When a (100) slab of RuPb2 (P42/mnm) (16.8 Å thick layer) is calculated with PBEsol, the computed bandgap is 0.00 eV.

We ran PBEsol on Zr2AlRu3 (P-3m1) and found that its computed bandgap is 0.00 eV.

In the lab, WMoS4 (alloy, P63/mmc) shows a band gap of 2.2 eV (1 layer, 300 K, scanning tunnelling spectroscopy). When a two-dimensional (2D) nanosheet of WMoS4 (Cm) (1L nanosheet) is calculated with PBE0@PBE, the computed bandgap is 3.07 eV.

We ran PBE on the (010) surface of Zr3CN2 (Immm) (4.6 Å film) and found that its computed bandgap is 0.00 eV.

When MgSn5O6 (Pmm2) is calculated with HSE06@PBE, the computed bandgap is 0.53 eV.

When AlGa3PAs2Sb (Cm) is calculated with rev-vdW-DF2, the computed bandgap is 0.35 eV.

When MgZnO2 (alloy, P63mc) is measured, the band gap is 4.5 eV (film). When MgZnO2 (R-3m) is calculated with PBEsol, the computed bandgap is 2.11 eV.

When a sheet of WSe2 is calculated with r2SCAN, the computed bandgap is 1.64 eV.

In experiments on MnBi2Te4 (R-3m), the band gap is 0.17 eV (single crystal, 30 K, infrared interband onset). We ran vdW-DF-cx on MnBi2Te4 (R-3m) and found that its computed bandgap is 0.58 eV.

Experiment gives bulk PtBiTe (pyrite type) a band gap of 0 eV (a metal, no gap). We ran PBEsol on a (001) slab of PtBiTe (P213) (13.5 Å thick layer) and found that its computed bandgap is 0.00 eV.

When In2Ga2AlAs5 (R3m) is calculated with HSEsol, the computed bandgap is 0.49 eV.

Measurements on bulk Ag (Fm-3m) find a band gap of 0 eV (a metal, no gap). We ran revPBE on a (111) slab of Ag (Fm-3m) (9.6 Å thick layer) and found that its computed bandgap is 0.00 eV.

Experiment gives bulk AlFe3 (Fm-3m) a band gap of 0 eV (metallic, no gap). We ran r2SCAN+rVV10 on the (111) surface of L12 AlFe3 (Pm-3m) (8.3 Å film) and found that its computed bandgap is 0.00 eV.

When Sb8Se5S7 (Pm) is calculated with HSE06@PBE, the computed bandgap is 1.37 eV.

Measurements on bulk PdSeS (alloy, Pbca) find a band gap of 0.65 eV. We ran PBEsol on the (010) surface of PdSeS (P212121) (5.8 Å film) and found that its computed bandgap is 0.73 eV.

When TiSn3S7Se (Cm) is calculated with PBEsol, the computed bandgap is 0.33 eV.

We ran HSE06 on ZnCdSn2O6 (R3) and found that its computed bandgap is 2.99 eV.

When the (010) surface of Cu2SnS3 (Cc) (17.2 Å film) is calculated with r2SCAN+rVV10, the computed bandgap is 0.20 eV.

Experimentally, ScN (Fm-3m) has a band gap of 1.2 eV (rock salt, ARPES). When rock-salt ScN (Fm-3m) is calculated with rSCAN, the computed bandgap is 0.36 eV.

When a (11-20) slab of GeSiCSn (R3m) (5.6 Å thick layer) is calculated with PBEsol, the computed bandgap is 0.00 eV.

As measured, MgZn3O4 (alloy, P63mc) has a band gap of 3.83 eV (film, optical absorption). When MgZn3O4 (Cm) is calculated with HSE06@PBE, the computed bandgap is 2.99 eV.

We ran r2SCAN on Si3Ge5 (P-43m) and found that its computed bandgap is 0.63 eV.

We ran RPBE on Ba2FeNbO6 (Pmm2) (remark: not the ground state) and found that its computed bandgap is 0.00 eV.

Experimentally, bulk GeTe (R3m) has an optical gap of 0.8 eV (crystalline, approximate absorption edge, probably Burstein-shifted above the true gap). When the (11-20) surface of α-GeTe (R3m) (6.2 Å film) is calculated with HSE06, the computed bandgap is 0.78 eV.

When a (100) slab of Sr2CN2Cl2 (C2/m) (9.5 Å thick layer) is calculated with HSE06@PBE, the computed bandgap is 4.46 eV.

When a two-dimensional (2D) nanosheet of ZrVSe2Te2 (Pm) (2-layer slab) is calculated with PBE+D3(BJ), the computed bandgap is 0.00 eV.

We ran PBE+D3(BJ) on a sheet of TiSTe (P3m1) (3 layers) and found that its computed bandgap is 0.00 eV.

We ran PBEsol on InAlO3 (C2/m) and found that its computed bandgap is 2.47 eV.

When bulk In2S3 (β, I41/amd) is measured, the band gap is 2.0 eV (direct). When the (10-11) surface of In2S3 (R-3c) (8.2 Å film) is calculated with PBE0@PBE, the computed bandgap is 2.86 eV.

When the (100) surface of BaMnCoAs2 (I-4m2) (4.0 Å film) is calculated with PBE, the computed bandgap is 0.00 eV.

We ran LDA on LiZr2Sb3 (P-4m2) and found that its computed bandgap is 0.00 eV.

We ran PBE0@PBE on InGaAl2N4 (Pm) and found that its computed bandgap is 3.37 eV.